Computed values

compound  symmetry  case  functional  remark  result  observed
Cd2ZnSeTe2  Imm2, orthorhombic  +3% biaxial (100) strain at constant perpendicular cell length  HSE06@PBE  -  calculated minimum direct band gap 0.977 eV  -
Hg4CBr4  I4/mmm, tetragonal  -  PET-OMat-S (machine-learned potential)  -  lowest zone-centre optic mode frequency (negative when imaginary) -205.2 cm⁻¹  -
In3Ga3S2Se4  Cm  -1% uniaxial strain along [100]  SevenNet-0+D3(BJ) (machine-learned potential)  -  volume 26 Å3/atom  -
HoOs2Sn2 intermetallic  I4/mmm, tetragonal  -  PBEsol  -  volume 21 Å3/atom  -
ordered ZnS0.6Te0.4  R3m, rhombohedral  -2% uniaxial deformation along [11-20]  LDA  -  volume 22 Å3/atom  -
CuCoAl2 intermetallic  I4/mmm, tetragonal  -  PBE  -  volume 12 Å3/atom  -
In8Te3Se3S2  Pm, monoclinic  (001) biaxial strain, ε = -1%  PBE+D3(BJ)  -  calculated energy band gap 0.4 eV  -
MnNiF4 (manganese nickel fluoride)  Cmmm, orthorhombic  +2.25% biaxial (100) strain at constant perpendicular cell length  PBEsol  -  average nearest-neighbor distance ⟨dNN⟩ 2.053 Å; shortest bond length from Ni to its first coordination sphere 2.051 Å; maximum distance from Ni to its first-shell neighbors 2.054 Å  -
Hf2Si3C5  R3m, rhombohedral  -  revTPSS  doubtful  hole effective mass mh* harmonically averaged over directions 1.160 m0  -
MgCdSSe  Pmm2, orthorhombic  -  PET-OMAD-S (machine-learned potential)  -  volume 25 Å3/atom  -
Ag2GaAlS4 (silver gallium aluminum sulfide)  Fmm2, orthorhombic  -  PBEsol  doubtful: it includes the strain energy of another functional's geometry  energy difference ΔE with respect to the I-4 ordered configuration 31.49 meV per atom  -
BiSbSeTe2  P21/m  +2.4% biaxial strain in the (010) plane  SevenNet-0+D3(BJ) (machine-learned potential)  -  lowest zone-centre optic mode frequency (negative when imaginary) 28.60 cm⁻¹  -
Pd4Al3Ge (palladium aluminum germanide)  R3, rhombohedral  -  r2SCAN  -  heat of formation -0.8 eV atom⁻¹  -
InN (indium nitride)  F-43m, cubic  (111) biaxial strain, ε = +3%  PBE  -  volume 17 Å3/atom  unstrained InN (P63mc): volume 15.39 Å³/atom (diffraction)
gamma-MoC  P-6m2  -  PBE  without LO-TO splitting  highest Γ-point phonon frequency 591 cm⁻¹  -
Hf2TiVO8  P2/m  +4.5% shear strain between [001] and [010]  PBE  -  average nearest-neighbor distance ⟨dNN⟩ 1.976 Å; shortest bond length from O to its first coordination sphere 1.908 Å; maximum distance from O to its first-shell neighbors 2.118 Å  -
VNbS4 (vanadium niobium sulfide)  P-6m2, hexagonal  (0001) biaxial strain, ε = -2.4%  rVV10  -  strain along the (0001) plane normal 1.168 %  -
GeMnO3  R-3, rhombohedral  fixed GeTiO3 cell  rev-vdW-DF2  -  average nearest-neighbor distance ⟨dNN⟩ 1.934 Å; mean Mn-site bond distance (CN = 6) 1.920 Å  -
Co2P (dicobalt phosphide)  Fm-3m, cubic  (001) biaxial strain, ε = +0.75%  PBEsol  without LO-TO splitting  highest Γ-point phonon frequency 410 cm⁻¹  -
Sn2CO6  C2, monoclinic  -  r2SCAN  doubtful: it includes the strain energy of another functional's geometry  heat of formation -1.4 eV atom⁻¹  -
GaAlNSb  Pmm2  -  PBE  -  bulk modulus 62 GPa  -
Ba2SrHf3O9 (barium strontium hafnium oxide)  P4/mmm, tetragonal  -  RPBE  -  electron effective mass 0.48 m0  -
Hf5NbN6 (hafnium niobium nitride)  P-3m1, trigonal  (0001) biaxial strain, ε = -0.5%  LDA  -  density of electronic states g(E) within roughly 0.4 eV on either side of the Fermi level 0.302 states/eV per atom; total energy per atom referenced to zero strain 0.828 meV per atom; half-trace of the in-plane stress tensor (compression negative) -2.522 GPa  -
CsMoMn3O9 (cesium molybdenum manganese oxide)  P-6c2, hexagonal  -  PBE+U  -  volume 18 Å3/atom  -